| formula | space group | method | result | experiment |
|---|---|---|---|---|
| CaAuBi2 | P4/nmm | r2SCAN+rVV10 | nearest-neighbour Au–Bi distance 2.95 angstrom; nearest-neighbour Ca–Au distance 3.22 angstrom; nearest-neighbour Bi–Bi distance 3.29 angstrom | - |
| Li6I5Br | C2/m | r2SCAN+rVV10 | electron DOS mass mde 0.38 m0; effective density of states for electrons at room temperature 5.9e+18 cm^-3; gap to the next-higher conduction band 0.49 eV; effective hole mass 1.2 m0; hole density-of-states effective mass 3.0 m0; effective valence band density of states (300 K) 1.3e+20 cm^-3 | - |
| CoZnF5 | C2/c | r2SCAN+U | electron DOS mass mde 30 m0; effective density of states for electrons at room temperature 4e+21 cm^-3; E(next same-spin CB) − E(lowest CB) 0.00 eV; effective hole mass 3.9 m0; hole density-of-states effective mass 11 m0; effective valence band density of states (300 K) 9.3e+20 cm^-3 | - |
| NbV4Mo3 | Pmmm | r2SCAN meta-GGA | shear modulus G 36.5 GPa; Young's modulus 104 GPa; Poisson's ratio ν 0.42; crystal density 8.30 g/cm³; bulk modulus B 219 GPa; elastic anisotropy index Aᵁ 3.7 | - |
| ScSe2 | P-1 | HSE06 hybrid DFT | calculated smallest direct band-gap energy Eg,dir 2.31 eV; calculated electronic band gap Eg with SOC included 1.61 eV | - |
| cotunnite-type manganous fluoride | - | r2SCAN+U | volume 11 Å³ per atom | MnF2 (P42/mnm): volume = 13.10 Å³/atom (diffraction) |
| Fe2HfThH6 | R-3m | r2SCAN with spin–orbit coupling | VB spin splitting 0.00 meV; linear spin-splitting coefficient for holes 0.00 eV Å; magnitude of the conduction-band spin splitting 0.00 meV; spin-splitting coefficient αCB 0.00 eV Å | - |
| YbPtGa | Pnma | r2SCAN meta-GGA | density of states at the Fermi energy 0.95 per eV per atom | - |
| TlPaBr6 | C2/m | r2SCAN+rVV10 | avg. Bader vol. (Tl) 33.6 Å3; avg. Bader vol. (Pa) 18.9 Å3; avg. Bader vol. (Br) 39.8 Å3 | - |
| WLa3N5 | I4/mcm | r2SCAN meta-GGA | elastic stiffness constant C11 207 GPa; elastic stiffness constant C12 62.6 GPa; elastic stiffness constant C13 95.4 GPa; elastic stiffness constant C33 245 GPa; elastic stiffness constant C44 76.8 GPa; elastic stiffness constant C66 49.8 GPa | - |
| AlRh4La2Ge3 | P-4m2 | r2SCAN meta-GGA | ε2 at 0.5 eV excluding the intraband (Drude) term 68; ε2 at 0.75 eV excluding the intraband (Drude) term 54; ε2 at 1 eV excluding the intraband (Drude) term 36; ε2 at 1.25 eV excluding the intraband (Drude) term 23; ε2 at 1.5 eV excluding the intraband (Drude) term 18; ε2 at 2 eV excluding the intraband (Drude) term 14 | - |
| Pd2Mg4Y | P42/mnm | r2SCAN meta-GGA | Y 4d partial density of states at the Fermi level per eV per Y atom 1.22; Pd 4d partial density of states at the Fermi level per eV per Pd atom 0.12 | - |
| IrMn3 | P21/m | r2SCAN meta-GGA | avg. Bader charge (Mn) 0.53 e; avg. Bader charge (Ir) -1.59 e | - |
| RhOsTh4Te2 | P2/m | r2SCAN+rVV10 | E_form -1.1 eV per atom | - |
| AlCsP2Se4S3 | C2 | r2SCAN+rVV10 | VB1–VB2 splitting 0.20 eV | - |
| MnPb2Rb3F9 | P-3m1 | r2SCAN+U | electron DOS mass mde 2.0 m0; effective density of states for electrons at room temperature 7.1e+19 cm^-3; E(next same-spin CB) − E(lowest CB) 0.18 eV; separation between the spin-up and spin-down conduction band minima 0.12 eV; effective hole mass 1.5 m0; hole density-of-states effective mass 2.8 m0 | - |
| La2IrAl3 | R-3m | r2SCAN meta-GGA | ε2 at 0.5 eV excluding the intraband (Drude) term 81; ε2 at 0.75 eV excluding the intraband (Drude) term 64; ε2 at 1 eV excluding the intraband (Drude) term 54; ε2 at 1.25 eV excluding the intraband (Drude) term 42; ε2 at 1.5 eV excluding the intraband (Drude) term 34; ε2 at 2 eV excluding the intraband (Drude) term 22 | - |
| PtEu2BaO5 | P-4b2 | r2SCAN meta-GGA | fractional change in magnetic moment per fractional change in volume 0.26; bulk modulus B 124 GPa | - |
| IrI2Cl | C2/m | r2SCAN+rVV10 | principal EFG component Vzz at the I site -71.9 ×10²¹ V/m²; ηQ(I) 0.33; absolute value of eQV_zz/h at the iodine nucleus 1196 MHz; highest pure quadrupole resonance frequency of iodine 351 MHz; principal EFG component Vzz at the Cl site -19.4 ×10²¹ V/m²; ηQ(Cl) 0.48 | - |
| Rh5TiSc2B2 | P4/mbm | r2SCAN meta-GGA | reflectivity at 450 nm 48 %; reflectivity at 550 nm 46 %; reflectivity at 633 nm 45 %; reflectivity at 650 nm 46 % | - |
| VPuInCl6 | P-31c | r2SCAN+U+rVV10 | energy above the ground-state hull 66 meV atom⁻¹; crystal density 3.88 g/cm³; heat of formation with spin-orbit effects included -1.755 eV per atom | - |
| Ru4CoZr5 | P4/mmm | r2SCAN meta-GGA | principal EFG component Vzz at the Co site 0.51 ×10²¹ V/m²; ηQ(Co) 0.00; absolute value of eQV_zz/h at the cobalt nucleus 5.15 MHz; highest pure quadrupole resonance frequency of cobalt 1.10 MHz | - |
| CH6GeI3N3 | P21/c | HSE06 hybrid DFT | calculated smallest direct band-gap energy Eg,dir 3.30 eV; calculated electronic band gap Eg with SOC included 3.14 eV; calculated smallest direct gap including spin–orbit coupling (SOC) 3.18 eV | - |
| YMnCoC2 | I-4m2 | r2SCAN meta-GGA | density of states at the Fermi energy 0.45 per eV per atom | - |
| Cu3VP4O16 | Pm | r2SCAN meta-GGA | unscreened plasma frequency 0.74 eV; rms electron group velocity at EF 1.77 ×10⁵ m/s; resistivity–mean free path product (ρλ) 173 ×10⁻¹⁶ Ω m²; ωp,min 0.02 eV; maximum plasma frequency 1.07 eV; resistivity–mean free path product along the best axis 81.6 ×10⁻¹⁶ Ω m² | - |
| ordered Hf0.75Zr0.25Pd3 | P4/mmm | r2SCAN meta-GGA | mean ε2 over 800–2500 nm (interband only, no Drude term) 8.5 | - |
| Ba2Fe2As2N | C2/m | r2SCAN meta-GGA | nearest-neighbour Fe–N distance 1.84 angstrom; nearest-neighbour Fe–As distance 2.48 angstrom; nearest-neighbour Ba–N distance 2.90 angstrom | - |
| AgRbCO3 | Ibca | r2SCAN with spin–orbit coupling | VB spin splitting 0.00 meV; linear spin-splitting coefficient for holes 0.00 eV Å; magnitude of the conduction-band spin splitting 0.00 meV; spin-splitting coefficient αCB 0.00 eV Å | - |
| Ti2Nb3Mo2 | C2/m | r2SCAN meta-GGA | avg. Bader vol. (Ti) 11.7 Å3; avg. Bader vol. (Nb) 18.6 Å3; avg. Bader vol. (Mo) 19.6 Å3 | - |
| barium diazide (Ba(N3)2) | P21/m | r2SCAN shifted to the HSE06 gap | optical absorption edge at 1 μm⁻¹ (direct transitions only) 5.41 eV; calculated absorption threshold measured from the band-gap energy 0.32 eV; optical absorption edge at 10 μm⁻¹ (direct transitions only) 5.60 eV; direct contribution to the absorption coefficient at 589 nm 0.00 per μm; ideal solar cell efficiency η (thickness L = 0.5 μm, direct absorption) 0.0 % | - |
| ordered Ba0.5Sr0.5In | Fm-3m | r2SCAN meta-GGA | E_form -0.5 eV per atom | - |
| Sr3Au4Al2 | C2/m | r2SCAN meta-GGA | absorption cross section per unit volume of a small sphere in water from 400 to 700 nm 26 μm²/μm³; absorption cross section per unit volume of a small sphere in water from 700 to 1350 nm 6.2 μm²/μm³ | - |